DFT results

According to GGA-PBEsol, KLuS2 (R-3m) has a volume of 24.0 Å³/atom. Measurements on KLuS2 (R-3m) find a volume of 24.61 Å³/atom (301 K, diffraction).
According to LDA, ZrMoRu2N2 (P4mm) has a volume of 12.3 Å³/atom.
At the PET-OMat-S (machine-learned potential) level, D022-TiGa₃ shows a volume of 15.9 Å³/atom. In the lab, it shows a volume of 15.67 Å³/atom (diffraction).
According to PET-OMat-S (machine-learned potential), rutile niobium dioxide has a volume of 12.3 Å³/atom. As measured, NbO2 (I41/a) has a volume of 11.72 Å³/atom (diffraction).
According to GGA-PBE, magnesium antimonate (MgSb₂O₆) (P4₂/mnm, tetragonal) has a volume of 12.2 Å³/atom. Measurements on it find a volume of 10.97 Å³/atom (diffraction).
At the GGA-PBE level, InGaO3 (R-3) (+1.2% biaxial strain in the (0001) plane) shows a volume of 11.8 Å³/atom. Experiment gives unstrained InGaO3 (P63/mmc) a volume of 11.42 Å³/atom (diffraction).
At the r²SCAN level, Al5 Co1 Cu1 (Cm, monoclinic) (+2.4% uniaxial strain parallel to [010]) shows a volume of 14.3 Å³/atom.
At the GFN1-xTB (tight binding) level, HfTi2V3N6 (C2/m) (+1% uniaxial strain along [001]) (remark: doubtful: it relaxed to a cell whose proportions differ from the given one's by over 8%) shows a volume of 8.5 Å³/atom.
According to rev-vdW-DF2, β-SnS (Cmcm) has a volume of 24.1 Å³/atom. When SnS (Pnma) is measured, the volume is 24.54 Å³/atom (diffraction).
According to GGA-PBEsol, YAlS3 (Pm-3m) (at 2.5 GPa) has a volume of 18.7 Å³/atom.
According to PET-OMat-S (machine-learned potential), Mo1 N2 Ti1 (P6̄m2, hexagonal) has a volume of 9.8 Å³/atom.
At the SevenNet-l3i5 (machine-learned potential) level, O6 Sn1 Sr2 Zr1 (Pmm2, orthorhombic) shows a volume of 14.4 Å³/atom.
At the LDA level, Br2 Cl3 F3 (Cm, monoclinic) (-2.4% uniaxial strain parallel to [010]) (remark: doubtful: it relaxed to a cell whose proportions differ from the given one's by over 8%) shows a volume of 18.4 Å³/atom.
At the MACE-MPA-0 (machine-learned potential) level, CoNiAl4 (P4/nmm) shows a volume of 15.0 Å³/atom.
According to GGA-PBE, CsCl-type AgLa (Pm3̄m, cubic) has a volume of 28.1 Å³/atom. Experimentally, it has a volume of 26.58 Å³/atom (diffraction).
At the GGA-PBEsol level, As2 In4 P1 Sb1 (Cm, monoclinic) shows a volume of 29.3 Å³/atom.